Calculated properties

Cd2SeS (space group Cm) by vdW-DF-C09 => calculated band gap 0.8 eV
SrHBr (space group P4/nmm), neutral interstitial Br, 24-atom cell by TASK (remark: doubtful: a label or description may not fit the structure that was computed) => calculated widest DOS gap near the Fermi level E_F 3.121 eV, calculated gap between the highest occupied and lowest unoccupied levels 1.927 eV
Ti2PtNiGe2(11-20) slab (space group R3m), 6.1 Å film by PBEsol => work function φ 4.3 eV
InGaMgO4 (space group R3m), N substitutional on O (next to 3 In and 1 Mg), 25% N by PBEsol => net spin magnetization integrated over the cell 1 Bohr magnetons, maximum site-projected spin moment 0.716 Bohr magnetons
inverse perovskite Ba3PbO by MACE-MPA-0 (machine-learned potential) => atomic volume 34 Å³/atom [expt.: volume 32.54 Å³/atom (diffraction)]
In4YGaAl6N12 (space group P1) by PBE => calculated widest DOS gap near the Fermi level E_F 1.644 eV, calculated gap between the highest occupied and lowest unoccupied levels 1.644 eV
WSeS (space group C2/m), nanosheet, 1 layer by r²SCAN+D3(BJ) => electron affinity (EA) 3.7 eV
CoCu2 (space group I4/mmm) by RPBE (remark: doubtful: it includes the strain energy of another functional's geometry) => ΔH_f 0.2 eV atom⁻¹
Te4Se5 (space group P1) by PBEsol => bulk elastic modulus 32 GPa
ordered ZrS1.5Se0.5 (space group P3m1), neutral missing Se atom, 24-atom cell, from the pure elements by SevenNet-0+D3(BJ) (machine-learned potential) => defect formation energy 2.6 eV
MnP-type NiSi by revPBE (remark: doubtful: it includes the strain energy of another functional's geometry) => ΔH_f -0.5 eV atom⁻¹ [expt.: formation enthalpy -20.6 kcal/mol (298 K)]
orthorhombic PtSi by optB88-vdW (remark: doubtful: it includes the strain energy of another functional's geometry) => ΔH_f -0.6 eV atom⁻¹ [expt.: formation enthalpy -120 kJ/mol (298.15 K)]
Mg6S2Se3Te (space group P3m1), Br substituting for Se (site 1 of 3), 1 in 12 by r²SCAN0 (remark: doubtful) => net spin magnetization integrated over the cell 0.000 Bohr magnetons, maximum site-projected spin moment 0.000 Bohr magnetons
MnFeNi2(100) slab (space group I-4m2), 3.5 Å film by LDA (remark: not the ground state; doubtful: it includes the strain energy of another functional's geometry) => surface energy 3.1 J/m2
BiSb(11-20) slab (space group R3m), 8.8 Å film by PBEsol => E_vac − E_VBM 4.2 eV
Hf3Fe3Pb2Ge (space group P-6) by PBEsol => mass per unit volume 12.61 g/cm³, average distance from each atom to its closest neighbor 2.572 Å, unit-cell parameter a 7.166 Å, length of lattice vector c 3.525 Å, average distance from Ge to its 9 nearest neighbors 2.582 Å, average distance from Pb to its 9 nearest neighbors 2.826 Å
Ga2TeSe, sheet by HSE06@PBE (remark: doubtful) => E_vac − E_VBM 5.8 eV
HfSnO4 (space group Cmmm) by HSE06@PBE => calculated band gap 3.9 eV
ordered SnS0.25Se0.5Te0.25 (space group Pmmm) by PET-OMat-S (machine-learned potential) => highest Γ-point phonon frequency of the simulation cell 155.3 cm^-1
InGa3Te2Se2 (space group P3m1), Cd substituting for In, 1 in 4 by r²SCAN+D3(BJ) => unit-cell parameter a 4.004 Å, length of lattice vector c 16.29 Å, mean distance between the dopant and its 4 nearest neighbours 2.624 Å, relative variation of the volume per atom -1.346 %
W(110) slab (space group Im-3m), 9.0 Å film by PBE => electronic density of states near the Fermi level (within about 0.2 eV) 0.702 states/eV per atom
HfVS4 (space group P2/m), nanosheet, 2 layers by PBE+D3(BJ) => cleaving energy 0.5 J/m2
rock salt BaTe (space group Fm-3m), neutral interstitial H, 32-atom cell by HSE06 => calculated widest DOS gap near the Fermi level E_F 1.031 eV, calculated gap between the highest occupied and lowest unoccupied levels 0.879 eV, net spin magnetization integrated over the cell 1 Bohr magnetons, maximum site-projected spin moment 0.186 Bohr magnetons
ordered SnS1.25Se0.75 (space group Cm) by PBE+D3 (remark: doubtful: it includes the strain energy of another functional's geometry) => ΔH_f -0.4 eV atom⁻¹